Compound & Symmetry & Method & Formation energy [eV per atom] & measured \\
\hline
TlBaO3 & Imma & r²SCAN & -1.49 & - \\
Al$_{3}$Nb$_{5}$Zr$_{4}$ & Amm2, no. 38 & GGA-PBEsol & -0.21 & - \\
TiHgO$_{2}$ & Pmmn, no. 59 & r2SCAN+rVV10 & -2.44 & - \\
Rb3AuCl2 & P63/mcm & r2SCAN+rVV10 & -1.55 & - \\
BiPb$_{2}$Cl & P6$_{3}$/mmc, no. 194 & r2SCAN+rVV10 & -0.47 & - \\
LiTaO3 & R-3c & r2SCAN+rVV10 & -2.96 & LiTaO3 (rhombohedral, R3c): formation enthalpy -1416 kJ/mol (powder, 298 K, oxide melt solution calorimetry with thermochemical cycle) \\
Li2CdZnF6 & R3 & r²SCAN & -2.76 & - \\
PtMnGe & P$\bar{6}$2m, no. 189 & r²SCAN & -0.46 & - \\
ReVO$_{6}$ & Pm, no. 6 & r²SCAN & -1.92 & - \\
Rh3InPbS2 & R-3m & r²SCAN & -0.55 & - \\
InMg$_{2}$LiTe$_{3}$ & P3m1, no. 156 & r2SCAN+rVV10 & -0.82 & - \\
Ca$_{2}$NaN & R$\bar{3}$m, no. 166 & r²SCAN & -0.66 & - \\